{"compound": "C18H14N2S4", "space_group": "P21/c", "system": "+0.5% biaxial strain in the (100) plane", "method": "r2SCAN+D3(BJ)", "unit-cell edge length a [angstrom]": 8.411, "lattice parameter b [angstrom]": 12.87, "c-axis length [angstrom]": 7.968, "density ρ [g/cc]": 1.529, "average nearest-neighbour interatomic distance [angstrom]": 1.250, "minimum first-shell coordination distance d_min of S [angstrom]": 1.720, "expt.": "C18H14N2S4 (P21/c): a = 8.506, b = 13.054, c = 7.966 Å (295 K, X-ray diffraction, on the paper's own axes)"}